Simulation summary

Within GGA-PBEsol, CuSrK2 in R-3m is found to have a theoretical band gap of 0.00 eV.

SrLi8Si in R-3m (element: Sr) was studied in PET-MAD, harmonic, on a structure that the potential relaxed and DFT didn't, where its lowest zone-center optical phonon frequency (MLIP, imaginary shown as negative) equals 74 cm⁻¹, its ω_max(Γ) (MLIP, no LO-TO splitting) equals 402 cm⁻¹, its minimum phonon frequency over cell-doubling q-points with a machine-learned interatomic potential (negative values denote imaginary frequencies) equals 32 cm⁻¹, its frequency of the most unstable phonon mode with a machine-learned interatomic potential (negative, or 0 if all modes are stable) equals 0 cm⁻¹, its highest phonon frequency from a machine-learned interatomic potential equals 406 cm⁻¹ and its average phonon frequency from a machine-learning interatomic potential equals 234 cm⁻¹.

Within r²SCAN, Sc4CS2 in Cmmm is found to have a cell volume per atom of 18.4 Å³ per atom.

YSiH in Cmcm was studied in r²SCAN, where its ΔE_f equals -0.78 eV atom⁻¹.

Within GGA-PBEsol, Zn3F7 in Cmmm is found to have a ρ_calc of 4.00 g/cm3 and a DOS at E_F of 0.29 per eV per atom.

Within a learned potential, Reuss's bound at 300 K, on a structure that the potential relaxed and DFT didn't, Au2Al in Pnma is found to have a MLFF Reuss bound on the bulk modulus at T = 300 K of 136.4 GPa.

Ga6Cu2Ag2O9 in P21/m (wavelength: 633, thickness: 10) was studied in r2SCAN, for the best-conducting or the mean polarisation, where its energy of the lowest-lying plasmon mode for the most conducting or the mean polarization equals 2.16 eV.

ZnZrTe in P4/nmm was studied in r2SCAN+rVV10 (remark: the magnetic order is undecided), where its maximum atomic magnetic moment μ_max equals 0.17 μ_B, its saturation magnetization equals 0.07 T, its magnitude of the spin polarization at the Fermi level equals 13 % and its FM stabilisation energy against the most favourable competing order equals 2 meV per magnetic atom.

Within r²SCAN, MgNiPb in Pnma is found to have a spectral bandwidth of optical hyperbolicity of 0.00 eV, a CIELAB chroma C*_ab of 7, a lightness L* of 71, an a* of 5, a b* value of -5 and a minimum principal-axis plasma energy ħω_p,min of 4.10 eV.

Within r2SCAN+U, averaged at 300 K, NiSrO2 in Fd-3m is found to have an average hole effective mass of 1.82 m_e.

Within HSE, ZnSrPH in P4/nmm is found to have a ΔE_f of -0.74 eV atom⁻¹.

Within a learned potential, at 300 K with vibrations, on a structure that the potential relaxed and DFT didn't, Ba2CoTeO6 in Fm-3m is found to have a V(300 K) from an ML potential including phonons of 13.44 Å³ per atom.

Within a learned potential, quasi-harmonic to first order, on a structure that the potential relaxed and DFT didn't, BeLaC5 in Amm2 is found to have an α_c (300 K, MLIP) of -0.5 ×10⁻⁶ K⁻¹.

Within r2SCAN+rVV10, BPS4 in I222 is found to have a ρ_calc of 2.17 g/cm3 and an energy relative to competing phases of -23 meV/atom. Measurements on it find a density of 1.98 g/cm³ (α, orthorhombic, experimental, not X-ray).

AlReLu2 in Fm-3m was studied in r²SCAN, where its cell volume per atom equals 20.0 Å³ per atom.

Ni2TbSb2 in P4/nmm was studied in r²SCAN (remark: 4f moments left out), where its net magnetization equals 0.00 μB/atom.

SnBi2Tl2O6 in P-3 was studied in r²SCAN, where its high-frequency relative permittivity equals 5.18.

CuTe2Br in P21/c was studied in HSE06+D3, where its cell volume per atom equals 26.8 Å³ per atom. Experimentally, CuTe2Br (P21/c) has a volume of 28.44 Å³/atom (diffraction).

CeLa2O4Cl2 in I4/mmm (temperature: 300) was studied in Boltzmann equation in PET-OMat (on a structure that the potential relaxed and DFT didn't), where its direction-averaged lattice thermal conductivity at 300 K from the phonon BTE with a machine-learning interatomic potential equals 3.60 W/(m K), its highest principal lattice thermal conductivity at 300 K from the Peierls–Boltzmann equation with a machine-learned force field equals 5.00 W/(m K), its lowest principal lattice thermal conductivity (LTC) at 300 K from a phonon BTE calculation with a machine learning potential (MLP) equals 0.90 W/(m K), its κ_ph anisotropy ratio (max/min, 300 K, MLFF + BTE) equals 5.85, its mean lattice contribution to the thermal conductivity at 300 K with all elements monoisotopic (Boltzmann equation, machine-learnt potential) equals 3.60 W/(m K) and its average phonon linewidth as a percentage of frequency at 300 K from a BTE calculation with a machine learning potential (MLP) equals 2.9 %.

Pt2NiGe in Fmmm was studied in r²SCAN, where its ΔE_f equals -0.32 eV atom⁻¹.

Within r²SCAN, antiferroelectric NaCN (remark: without LO-TO splitting) is found to have a highest-frequency Γ mode without LO–TO splitting of 2153 cm⁻¹.

Within r²SCAN, In3AsSe2I2 in Imm2 is found to have a clamped-ion permittivity ε_∞ computed with the r2SCAN functional of 6.55.

GaLaCaO4 in Cmc21 was studied in r²SCAN, where its static relative permittivity equals 27.3. As measured, GaLaCaO4 (alloy, I4/mmm) has a static permittivity of 19.5 (microwave dielectric measurement).

Within HSE, CuMn2LiAs2 in P42/nmc is found to have a theoretical minimum direct band gap of 1.64 eV.